Simulation summary

Within MEAM (force field), rock-salt TiN (Fm-3m) (+1% biaxial strain in the (110) plane) is found to have an energy relative to the unstrained cell of 3.536 meV/atom and a mean in-plane stress, positive in tension of 5.817 GPa.
B1 KF was studied in PBEsol, where its density equals 2.578 g/cm³, its mean distance to the nearest neighbour equals 2.655 Å, its lattice constant a equals 5.309 Å and its mean distance from the K site to its 6 nearest neighbours equals 2.655 Å. In experiments on KF (Fm-3m), the density is 2.48 g/cm³ (cubic, 298 K) and a = 5.35 Å (experimental value quoted from Bührer).
Within PET-OMat-S (machine-learned potential), KAlSi (F-43m) is found to have a formation energy of 0.4 eV/atom.
Within r2SCAN, TiSb2 (I4/mcm) is found to have a formation energy of -0.4 eV/atom.
Al₂PSb (P4̄m2, tetragonal) (uniaxial strain ε = +0.75% along [001]) was studied in PBEsol, where its hole mass (harmonic mean over directions) equals 0.233 m_e, its shear modulus (Hill average) equals 35.99 GPa, its Young's modulus (Hill average) equals 91.51 GPa, its elastic constant C11 equals 123.5 GPa and its elastic constant C12 equals 27.51 GPa.
Within r2SCAN+D3(BJ), LiZnP (F4̄3m, cubic) (uniaxial strain ε = -1.5% along [001]) is found to have a calculated band gap of 1.4 eV. Experiment gives unstrained LiZnP (half-Heusler, F-43m) a band gap of 2.04 eV.
Within PBEsol, B2 AlPt is found to have a density of 12.86 g/cm³, a mean distance to the nearest neighbour of 2.651 Å, a lattice constant a of 3.061 Å and a mean distance from the Al site to its 8 nearest neighbours of 2.651 Å. In the lab, AlPt (P213) shows a density of 12.8 g/cm³ (X-ray).
Within PBEsol, CsCl-type CoAl (+1.6% biaxial strain parallel to (001)) is found to have a density of 6.220 g/cm³, a mean distance to the nearest neighbour of 2.461 Å, a shortest distance from Al to its first shell of neighbours of 2.461 Å, a longest distance from Al to its first shell of neighbours of 2.461 Å and a strain normal to the (001) plane of -1.202 %. Experiment gives unstrained CoAl (B2, Pm-3m) a density of 6.14 g/cm³ (from lattice parameters).
antifluorite Li₂Te was studied in PBEsol, where its hole mass (harmonic mean over directions) equals 0.450 m_e, its shear modulus (Hill average) equals 18.81 GPa, its Young's modulus (Hill average) equals 45.87 GPa, its elastic constant C11 equals 48.13 GPa and its elastic constant C12 equals 16.77 GPa.
BeSO₄ (I4̄, tetragonal) was studied in r2SCAN, where its bulk modulus equals 36 GPa.
LaSe (Fm3̄m, cubic) (at the lattice parameters of LaS) was studied in r2SCAN, where its elastic constant C44 equals 14.19 GPa, its Drude plasma energy (mean over directions) equals 5.981 eV, its resistivity times mean free path, ρλ (mean over directions) equals 11.28 10⁻¹⁶ Ω m² and its Poisson's ratio (Hill average) equals 0.343.
Within PBEsol, NbMoAlC (P6̄m2, hexagonal) (remark: without LO-TO splitting) is found to have a highest zone-center phonon frequency of 656 cm-1.
Within PBEsol, GeSi₃ (P4̄m2, tetragonal) (-0.8% biaxial strain parallel to (001)) is found to have an elastic constant C33 of 154.2 GPa, an elastic constant C44 of 71.49 GPa, an energy relative to the unstrained cell of 1.382 meV/atom, a mean in-plane stress, positive in tension of -1.357 GPa, a Poisson's ratio (Hill average) of 0.232 and a longitudinal speed of sound in a polycrystal of 7.327 km/s.
Within PBE0@PBE, wurtzite GaN (P6₃mc, hexagonal) (under an applied pressure of 4 GPa) is found to have a calculated band gap of 4.0 eV. As measured, GaN (P63mc) at ambient pressure has a band gap of 3.34 eV.
Within PBEsol, Ti2CAl MAX phase (P63/mmc) is found to have a density of states within about 0.2 eV of the Fermi level of 0.341 states/eV per atom.
Within PBEsol, AlB2-type NbB2 (P6/mmm) is found to have a resistivity from phonons at 300 K (in the basal plane) of 8.628 μΩ cm, a resistivity from phonons at 300 K (along c) of 8.404 μΩ cm, an electron-phonon coupling constant λ of 0.687 and an electrons' mean free path at 300 K of 7.683 nm. As measured, it has a resistivity of 32 μΩ cm (hexagonal), a resistivity of 12 μΩ cm (298 K, probably sintered sample) and an electron–phonon coupling constant of 0.36 (polycrystal, by McMillan's formula, McMillan formula from calorimetric Tc and Debye temperature).